- C8H8ClNO2 (P21): hybrid DFT (HSE06) calculated min. direct gap 3.59 eV, calculated band gap including spin-orbit coupling 3.40 eV
- Cs2AgSrF6 (I4/mmm): hybrid DFT (HSE06) calculated min. direct gap 2.63 eV
- Na3Li2NpO6 (C2/m): DFT (r2SCAN) calculated min. direct gap 1.39 eV, calculated band gap including spin-orbit coupling 1.16 eV
- C9H9NNaO7PS (P-1): hybrid DFT (HSE06) calculated min. direct gap 2.78 eV, calculated band gap including spin-orbit coupling 2.76 eV
- LaCuTa2O7Br (P4/mmm): hybrid DFT (HSE06) calculated min. direct gap 2.13 eV, calculated band gap including spin-orbit coupling 2.12 eV
- TeO2 (P-1): hybrid DFT (HSE06) calculated min. direct gap 3.89 eV, calculated band gap including spin-orbit coupling 3.71 eV, calculated smallest direct gap including spin–orbit coupling (SOC) 3.85 eV; vs experimental value: TeO2 (alpha-TeO2 (paratellurite), P41212): smallest direct gap 3.79 eV (powder, diffuse reflectance spectroscopy); TeO2 (α, P41212): optical gap 3.75 eV
- Rb2K3NaBr6 (C2/m): hybrid DFT (HSE06) calculated min. direct gap 5.48 eV, calculated band gap including spin-orbit coupling 5.32 eV, calculated smallest direct gap including spin–orbit coupling (SOC) 5.32 eV
- K3AgCo2Cl8 (P-3m1): hybrid DFT (HSE06) calculated min. direct gap 3.98 eV
- Fr6H5F (C2/m): r²SCAN+rVV10 calculated min. direct gap 2.47 eV, calculated band gap including spin-orbit coupling 2.46 eV, calculated smallest direct gap including spin–orbit coupling (SOC) 2.46 eV
- Sn2GeS4 (P21/m): hybrid DFT (HSE06) calculated min. direct gap 2.16 eV, calculated band gap including spin-orbit coupling 1.67 eV, calculated smallest direct gap including spin–orbit coupling (SOC) 2.13 eV
- Na3La2PuSe6 (C2/m): r²SCAN+rVV10 calculated min. direct gap 0.98 eV, calculated band gap including spin-orbit coupling 0.86 eV
- Yb2O2Se (P-3m1): hybrid DFT (HSE06) calculated min. direct gap 1.59 eV
- RbNaScCl5 (C2/c): hybrid DFT (HSE06) calculated min. direct gap 5.25 eV, calculated band gap including spin-orbit coupling 5.22 eV
- RbIn(CO3)2 (R-3): DFT (r2SCAN) calculated min. direct gap 4.68 eV
- BaFe(AsO4)2 (C2): r²SCAN+U calculated min. direct gap 1.08 eV
- NaMg2VF8 (Cmmm): r²SCAN+U calculated min. direct gap 1.85 eV
- Ca2TaWO6 (R3): r²SCAN+U calculated min. direct gap 2.45 eV, calculated band gap including spin-orbit coupling 2.27 eV
- Sr4PSe2Cl (I4/mmm): hybrid DFT (HSE06) calculated min. direct gap 2.03 eV, calculated band gap including spin-orbit coupling 2.00 eV
- Cs2RbHg2Br7 (I4/mmm): hybrid DFT (HSE06) calculated min. direct gap 1.79 eV, calculated band gap including spin-orbit coupling 0.70 eV, calculated smallest direct gap including spin–orbit coupling (SOC) 1.61 eV
- BaMoON2 (C2221): hybrid DFT (HSE06) calculated min. direct gap 1.86 eV, calculated band gap including spin-orbit coupling 1.85 eV
- SrCuZn2F8 (Cmmm): hybrid DFT (HSE06) calculated min. direct gap 4.50 eV
- RbSbSeO6 (P312): DFT (r2SCAN) calculated min. direct gap 3.32 eV, calculated band gap including spin-orbit coupling 3.20 eV
- Cd2ZnS3 (Imm2): GW (G0W0 from r²SCAN) calculated min. direct gap 2.58 eV, QP weight at the VBM 0.77, Z_CBM 0.81, calculated band gap including spin-orbit coupling 2.57 eV, calculated smallest direct gap including spin–orbit coupling (SOC) 2.57 eV
- ZnNi2AsO6 (P1): hybrid DFT (HSE06) calculated min. direct gap 2.19 eV